When Si3N4 (P31c) (keeping the Ge3N4 lattice) is calculated with HSE06@PBE, the calculated band gap is 4.62 eV. When unstrained Si3N4 (P31c) is measured, the optical gap is 5.6 eV (powder, diffuse reflectance edge).
We ran r2SCAN on ordered Mg0.5Zn0.5O (Cm) (+2.4% strain along [010], no Poisson relaxation) and found that its mean distance to the nearest neighbour is 1.980 Å, its shortest distance from Zn to its first shell of neighbours is 1.988 Å and its longest distance from Zn to its first shell of neighbours is 2.006 Å.
We ran PET-OMat-S (machine-learned potential) on B2 AlNi (uniaxial [110] strain of -2%) and found that its volume is 11.9 Å³/atom. Experiment gives unstrained AlNi (Pm-3m) a volume of 11.96 Å³/atom (diffraction).
When CaLi4B2O6 (Pnnm) (+3% (100) biaxial strain) is calculated with PBE, the mean electron effective mass is 0.61 m_e.
When HfZr2N3 (P-3m1) is calculated with r2SCAN, the calculated band gap is 0.00 eV.
We ran r2SCAN on zincblende GaSb and found that its Poisson's ratio (Hill average) is 0.245, its Vickers hardness (empirical estimate) is 4.810 GPa, its longitudinal speed of sound in a polycrystal is 4.137 km/s, its transverse speed of sound in a polycrystal is 2.404 km/s and its elastic Debye temperature is 258.9 K. In the lab, it shows a Poisson's ratio of 0.248 (isotropic average of measured elastic constants), a hardness of 450 kgf/mm² (zincblende), a longitudinal speed of sound of 4.3 km/s, a transverse speed of sound of 2.52 km/s and a Debye temperature of 265 K.
When H2TaNbO6 (R-3) is calculated with LDA, the formation energy is -2.38 eV/atom.
When 33R-SiC (R3m) is calculated with PBE (remark: doubtful: it includes the strain energy of another functional's geometry), the formation energy is -0.25 eV/atom. Experimentally, SiC (3C, F-43m) has a formation enthalpy of -62.7 kJ/mol (298 K).
When VLa3O6 (Cmc21) is calculated with PBE+U, the formation energy is -3.53 eV/atom.
When BiNaO2 (P63/mmc) is calculated with MACE-MPA-0 (machine-learned potential), the formation energy is -1.29 eV/atom.
When PbEuTe2 (R-3m) is calculated with PET-OMat-S (machine-learned potential) (remark: without LO-TO splitting), the highest zone-center phonon frequency is 102 cm-1.
We ran PBEsol on AlGaCu2O4 (P-3m1) (-2% (0001) biaxial strain) and found that its energy relative to the unstrained cell is 9.004 meV/atom and its mean in-plane stress, positive in tension is -6.818 GPa.
When Sn2CuAg5 (Pm) is calculated with r2SCAN, the density of states within about 0.2 eV of the Fermi level is 0.260 states/eV per atom.
We ran LDA on beta-Ga2O3 (C2/m) and found that its calculated band gap is 2.22 eV. As measured, it has an optical gap of 4.92 eV (the energy of the lowest exciton, at an unstated temperature, by spectroscopic ellipsometry, on a single crystal).
When cubic RbCdF3 (Pm-3m) (+2.25% shear strain between [001] and [110]) is calculated with GW (G₀W₀@PBE), the calculated band gap is 6.06 eV.
We ran AM05 on V4MgCoO8 (F-43m) (keeping the CoMgCr4O8 lattice) and found that its net magnetic moment is 0.47 μB/atom.
We ran PET-OMAD-S (machine-learned potential) on TaTiHfN3 (P3m1) and found that its elastic constant C44 is 196.5 GPa, its Poisson's ratio (Hill average) is 0.292, its longitudinal speed of sound in a polycrystal is 6.217 km/s, its transverse speed of sound in a polycrystal is 3.369 km/s and its elastic Debye temperature is 513.0 K.
When Ta2O5 (Pmmn) is calculated with PBE, the lattice constant a is 3.871 Å, the lattice constant b is 13.13 Å, the lattice constant c is 3.897 Å, the density is 7.412 g/cm³, the mean distance to the nearest neighbour is 1.931 Å and the shortest distance from O to its first shell of neighbours is 1.898 Å. Experiment gives Ta2O5 (phase not stated) a density of 8.02 g/cm³.
When bcc Sb is calculated with LDA, the density of states within about 0.4 eV of the Fermi level is 0.606 states/eV per atom.
When Ni3Mg2P (R-3m) (+1.5% strain along [0001], no Poisson relaxation) is calculated with PW91, the density of states within about 0.2 eV of the Fermi level is 0.522 states/eV per atom.
When an ultrathin sheet of WSe2 is calculated with PBEsol, the mean in-plane Young's modulus of the sheet is 125.3 N/m.
We ran r2SCAN+rVV10 on an ultrathin sheet of CdCl2 and found that its ionization energy is 8.31 eV.
We ran PBE on Y4PTe3 (Pm-3m) (remark: doubtful) and found that its density of states within about 0.2 eV of the Fermi level is 0.452 states/eV per atom.
When TaSbO5 (I4mm) is calculated with PBEsol, the volume is 18.4 Å³/atom.